Calculated properties

| Crystal | Symmetry | System | Theory | Remark | Result | lab value |
|---|---|---|---|---|---|---|
| CaF2 | Fm-3m | +3% uniaxial strain along [001], other dimensions held | PBEsol | without LO-TO splitting | highest phonon wavenumber at q = 0 (without LO–TO splitting) 314 cm-1 | unstrained CaF2 (fluorite, Fm-3m): highest zone-centre phonon = 323 cm⁻¹ (single crystal, 300 K, Raman spectroscopy) |
| pyrite-type RuS2 | Pa-3 | - | PBE | - | polycrystalline shear modulus in the Voigt-Reuss-Hill approximation 122.2 GPa; polycrystalline Young's modulus (Hill) 296.9 GPa; C11 403.4 GPa; C12 58.28 GPa; C44 96.74 GPa | - |
| cubic Ag₃Hg | Pm3̄m, cubic | lattice fixed to that of Ti₃Hg | PET-OMAD-S (machine-learned potential) | - | bulk elastic modulus 124 GPa | - |
| hexagonal Zr₅NiPb₃ | P6₃/mcm, hexagonal | - | PBE | - | net spin moment 0.0 μB per atom | - |